DFT results

Compound	Space group	Case	expt.	Theory	V/N [Å³/atom]
Mo<sub>3</sub>Ta	Cmmm	-	-	PET-OMAD-S (machine-learned potential)	15.8
half-Heusler IrSbTi	-	-	-	LDA	18.5
Co3NiAl4	Im-3m	-	-	PET-OMat-S (machine-learned potential)	11.7
GeSn	F-43m	under biaxial strain of +1.5% in the (001) plane	-	r²SCAN	29.2
3C-SiC	F-43m	-1.6% uniaxial strain along [110]	unstrained SiC (F-43m): volume 10.35 Å³/atom (diffraction)	PBE+D3(BJ)	10.2
NaCl-type barium monotelluride	-	under biaxial strain of -2% in the (110) plane	unstrained BaTe (Fm-3m): volume 42.62 Å³/atom (diffraction)	PBEsol	40.9
HgMgSe<sub>2</sub>	P3m1	-	-	PET-MAD-S 1.6 (machine-learned potential)	28.1
TiRu2Al	P4/mmm	-	-	r²SCAN	13.8
B2 RhY	-	-	volume 19.77 Å³/atom (diffraction)	PET-OMAD-S (machine-learned potential)	19.3
AsB<sub>3</sub>N<sub>4</sub>	P-43m	-	-	PBEsol	7.6
NiZn3	P4/mmm	-	-	r²SCAN	12.8
NbW<sub>3</sub>	P4/mmm	-	-	r²SCAN	16.3
AsB<sub>2</sub>Sb	P-4m2	-	-	r²SCAN	15.9
2H-zinc monosulfide	-	-	volume 19.81 Å³/atom (diffraction)	LDA	18.5
GeMoTi	R3m	-	-	PBEsol	16.1
BInN<sub>2</sub>	P-4m2	-	-	r²SCAN	10.0
rutile SnO2	P42/mnm	-	volume 11.92 Å³/atom (diffraction)	PBEsol+D3	12.4
CdF<sub>6</sub>Pd	R-3	-	volume 13.40 Å³/atom (diffraction)	PET-OMAD-S (machine-learned potential)	13.7
GaHSnSr	P3m1	under biaxial strain of +0.8% in the (0001) plane	unstrained GaHSnSr (P3m1): volume 22.59 Å³/atom (diffraction)	PBE	22.9
D022 vanadium trialuminide	-	-	-	r²SCAN	14.4
CaMg<sub>3</sub>O<sub>4</sub>	Pm-3m	-	-	PBEsol	10.6
rock-salt NaCl	Fm-3m	-	volume 22.19 Å³/atom (diffraction)	SevenNet-0+D3(BJ) (machine-learned potential)	21.7
AuLi<sub>3</sub>	Fm-3m	-3% uniaxial strain parallel to [001]	unstrained AuLi3 (Fm-3m): volume 15.64 Å³/atom (diffraction)	LDA	14.4
Mg<sub>2</sub>Sb<sub>2</sub>Sr	P-3m1	-	volume 29.96 Å³/atom (diffraction)	PET-OMAD-S (machine-learned potential)	29.5
beta-cristobalite-type germanium(IV) oxide	I-42d	-	GeO2 (P42/mnm): volume 9.20 Å³/atom (diffraction)	rev-vdW-DF2	16.0
AgCo<sub>2</sub>W	P4/mmm	-	-	r²SCAN	13.0
AlAs<sub>3</sub>In<sub>2</sub>	I-4m2	-	-	r²SCAN	26.5
Ag<sub>3</sub>Pt	Pm-3m	-	-	EAM (force field)	15.9
Pb4Te3S	Pm-3m	-	-	PET-OMAD-S (machine-learned potential)	31.8
Heusler LuNi2Sn	Fm-3m	-	volume 15.97 Å³/atom (diffraction)	vdW-DF-cx	15.9
beta-zirconium	-	-	volume 23.72 Å³/atom (diffraction)	PBE	22.8
Zr3NbN4	Cmmm	-	-	PBE	11.8